Simulation summary

Compound; Space group; Case; Theory; Remark; Result; observed
In2GaAlN4; Cm; -; DFT (PBE); -; E_form -0.34 eV per atom; -
MoRu; No. 123; -; DFT (LDA); -; minimum optical phonon frequency ω_min at the Γ point (imaginary modes negative) 162.9 cm⁻¹; -
ScBi2FeO6; No. 146; +0.75% uniaxial deformation along [0001]; DFT (PBEsol); "not the ground state; without LO-TO splitting"; top zone-centre optical mode 631 cm⁻¹; -
Sb2SSeI2; No. 31; -; PBE+D3(BJ); -; CBM effective mass 0.33 m0; -
HfSnS4; No. 65; at 1.5 gigapascals; RPBE; -; DOS near E_F (about ±0.2 eV) 0.060 states/eV per atom; -
TiTaCo6; No. 123; (100) in-plane biaxial strain of +1.5%; MACE-MPA-0 (machine-learned potential); -; "energy relative to the unstrained structure 4.058 meV per atom; avg. in-plane stress (+ = tension) 3.446 GPa"; -
WTa3O8; No. 47; ε = +1.6% along [100], all other strain components zero; DFT (PBE); -; "DOS near E_F (about ±0.4 eV) 0.463 states/eV per atom; energy relative to the unstrained structure 3.400 meV per atom; axial stress under uniaxial loading (tensile positive) 5.872 GPa"; -
L10 FeNi; P4/mmm; +1% biaxial strain in the (001) plane; DFT (PBEsol); without LO-TO splitting; top zone-centre optical mode 299 cm⁻¹; -
CuP2; P21/c; +1.6% uniaxial strain along [010]; DFT (PBEsol); -; cell volume per atom 15.7 Å³ per atom; unstrained CuP2 (P21/c): volume 16.14 Å³/atom (diffraction)
Ga2PAs; No. 156; at 3 gigapascals; DFT (PBEsol); -; volumetric strain -3.540 %; -
W3Ge2Si4; No. 42; -; DFT (r2SCAN); -; "lattice parameter along the a axis 4.597 Å; lattice parameter b 13.80 Å; lattice constant c 7.926 Å; mass per unit volume 10.69 g/cc; ⟨d_NN⟩ 2.601 Å; d_min(Si–first shell) 2.583 Å"; -
In2AsSb; No. 156; -; SCAN; -; cell volume per atom 31.3 Å³ per atom; -
Rb2VOF5; No. 63; -; PBE+U; -; E_form -2.99 eV per atom; -
GeTiO4; No. 164; -; MACE-MPA-0 (machine-learned potential); -; cell volume per atom 23.1 Å³ per atom; -
Ta2O5; No. 25; -; DFT (LDA); -; CBM effective mass 0.56 m0; -
RuMn3O8; No. 6; +1.6% uniaxial deformation along [100]; DFT (PBE); "not the ground state; doubtful"; "longest Ru bond length in the first coordination shell 2.016 Å; average transverse strain -0.529 %"; -
Ba2SrTi3O9; No. 156; -; SevenNet-l3i5 (machine-learned potential); -; E_form -3.11 eV per atom; -
hcp Ag; No. 194; -; revPBE+D3(BJ); -; minimum optical phonon frequency ω_min at the Γ point (imaginary modes negative) 76.96 cm⁻¹; -
KYHg2Cl8; No. 8; -; DFT (PBEsol); -; "mass per unit volume 3.375 g/cc; ⟨d_NN⟩ 2.534 Å; lattice parameter along the a axis 22.83 Å; lattice parameter b 5.038 Å; lattice constant c 7.025 Å; β (conventional cell) 98.24 deg"; -
NiWO4; No. 13; alternating spin-up and spin-down (001) planes; DFT (PBE); -; cell volume per atom 10.9 Å³ per atom; NiWO4 (P2/c): volume 10.65 Å³/atom (diffraction)
SnZnO2; No. 99; -; r2SCAN+D3(BJ); -; "lattice parameter along the a axis 3.879 Å; lattice constant c 13.23 Å; mass per unit volume 5.406 g/cc; ⟨d_NN⟩ 2.095 Å; d_min(Sn–first shell) 2.216 Å; longest Sn bond length in the first coordination shell 2.250 Å"; -
L12 NbZn3; -; -; DFT (PBEsol); -; minimum optical phonon frequency ω_min at the Γ point (imaginary modes negative) 148.8 cm⁻¹; -
MgCu2O3; No. 99; at 6 gigapascals; rev-vdW-DF2; -; "lattice parameter along the a axis 3.781 Å; lattice constant c 8.816 Å; mass per unit volume 5.255 g/cc; ⟨d_NN⟩ 1.935 Å; d_min(Mg–first shell) 2.007 Å; longest Mg bond length in the first coordination shell 2.048 Å"; -
SnHf3Ge4; No. 215; -; DFT (r2SCAN); -; E_form 0.29 eV per atom; -
VCl2Br2; No. 8; at 3 gigapascals; PBE+D3(BJ); -; "lattice parameter along the a axis 11.01 Å; lattice parameter b 7.002 Å; lattice constant c 7.913 Å; mass per unit volume 4.161 g/cc; ⟨d_NN⟩ 2.323 Å; average nearest-neighbor distance at the 7-coordinate V site 2.541 Å"; -
YScAlN3; No. 44; at 4 gigapascals; DFT (PBE); -; harmonic average of the effective mass of holes over crystal directions 0.384 m0; -
AlBN2; No. 25; at 1.5 gigapascals; rev-vdW-DF2; doubtful; harmonic average of the effective mass of holes over crystal directions 1.085 m0; -
SnGe2SiS5; No. 8; -; DFT (PBE); doubtful; harmonic average of the effective mass of holes over crystal directions 0.661 m0; -
BaCdPb2; Amm2; -; DFT (PBEsol); -; E_form -0.20 eV per atom; -
Ga2NP; No. 156; -; DFT (PBE); -; E_form -0.19 eV per atom; -
BaAlSiH; No. 156; (0001) in-plane biaxial strain of -0.8%; GW (G₀W₀@LDA); -; theoretical smallest direct gap 1.444 eV; -
HgMnTe2; No. 115; (001) in-plane biaxial strain of -0.75%; DFT (LDA); -; magnetization M 0.00 μ_B/atom; -